Calculated properties

1. Ba2PbO3 [Immm]: HSE calculated energy gap 3.01 eV
2. MgAl2P2 [P63/mmc]: r²SCAN calculated energy gap 0.00 eV
3. RaSiO3 [Cmc21]: HSE calculated energy gap 5.45 eV
4. cesium hexabromobismuthate(III) [P42/m]: HSE calculated energy gap 4.23 eV
5. magnesium thioaluminate [R-3m]: HSE calculated energy gap 2.98 eV [experiment: MgAl2S4 (Pnma): band gap 4.14 eV (single crystal, 300 K, optical energy gap)]
6. Hg2SnSe4 [P-42m]: HSE calculated energy gap 1.08 eV
7. CuScTe2 [P21/m]: HSE calculated energy gap 0.71 eV
8. strontium niobium oxynitride [Ima2]: HSE calculated energy gap 1.38 eV [experiment: SrNbO2N (alloy, I4/mcm): band gap 1.9 eV (optical absorption edge)]
9. ScIrH [Pmma]: r²SCAN calculated energy gap 0.00 eV
10. Nb2AlB2 [P4/mbm]: r²SCAN calculated energy gap 0.00 eV
11. lithium orthoniobate [C2/m]: HSE calculated energy gap 5.85 eV
12. BaSrCu2Si2 [P-3m1]: r²SCAN calculated energy gap 0.00 eV
13. BaOs2B2 [I4/mmm]: r2SCAN+rVV10 calculated energy gap 0.00 eV
14. CaSc2S4 [Pnma]: r²SCAN calculated energy gap 1.65 eV
15. Tb2RhSi3 [P6/mmm]: r²SCAN (remark: 4f levels left out) calculated energy gap 0.00 eV
16. BaCO3 [R3m]: HSE calculated energy gap 6.54 eV